DFT results

Experiment gives RuP4 (P-1) a = 4.713 Å (diffraction, on the paper's own axes). Within BEEF-vdW, β-RuP4 [P-1] is found to have a cell parameter a of 4.755 Å, a unit-cell edge length b of 7.211 Å, a lattice parameter c of 7.593 Å, a lattice angle α of 111.11 degrees, an angle between the a and c axes of 90.36 degrees and an angle between the a and b axes of 100.46 degrees.
Experimentally, Co2MnSn (Fm-3m) has an ordered moment of 0.75 μB (L2_1, for Co) and an ordered moment of 3.6 μB (L2_1, for Mn). Co2MnSn [Fm-3m] was studied in RPBE, where its spin moment of cobalt equals 0.99 μB and its spin moment of manganese equals 3.24 μB.
bismuth oxyselenide [I4/mmm, #139] was studied in HSE06+D3, where its calculated band gap equals 1.3 eV.
ferrous orthosilicate olivine was studied in MS2, where its elastic modulus C33 equals 344 GPa, its elastic modulus C44 equals 114 GPa and its elastic modulus C66 equals 91.3 GPa.
Experimentally, Tc (P63/mmc) has a shear modulus of 122 GPa (hcp, polycrystal, 298 K), a Young's modulus of 322 GPa (hcp, polycrystal, 298 K) and a Poisson's ratio of 0.31 (hcp). hcp technetium was studied in SCAN, where its orientation-averaged shear modulus G equals 131 GPa, its polycrystalline Young's modulus E equals 347 GPa, its isotropic transverse contraction ratio equals 0.326, its elastic modulus C11 equals 529 GPa, its elastic modulus C12 equals 261 GPa and its elastic modulus C13 equals 204 GPa.
In experiments on IrGe (Pnma), the volume is 15.37 Å³/atom (diffraction). Within SCAN, IrGe [Pnma] is found to have a mean atomic volume of 15 Å³/atom.
When CrN (Fm-3m) is measured, the highest zone-centre phonon is 403 cm⁻¹ (film, 300 K, far-infrared ellipsometry). rock-salt chromium mononitride [Fm-3m, #225] was studied in PBE (remark: without LO-TO splitting), where its ω_max(Γ) equals 524 cm⁻¹.
Experiment gives InLi (Fd-3m) a = 6.79 Å (NaTl type, 300 K, neutron diffraction). B32 InLi was studied in r2SCANh, where its cell parameter a equals 6.798 Å.